First-principles data

| Crystal | Symmetry | lab value | Method | Volume [Å³ per atom] |
|---|---|---|---|---|
| trigonal Y<sub>3</sub>Bi<sub>2</sub>Se | P-3m1, no. 164 | - | r²SCAN+rVV10 | 28.5 |
| monoclinic K<sub>3</sub>CePu<sub>2</sub>O<sub>9</sub> | Cm, no. 8 | - | r²SCAN | 16.0 |
| tetragonal ZnIn<sub>2</sub>Ga | P4/mmm, no. 123 | - | r²SCAN | 21.1 |
| C4H12F10N2Th2 | P21/c | volume = 9.34 Å³/atom (150 K, diffraction) | r²SCAN+rVV10 | 9.2 |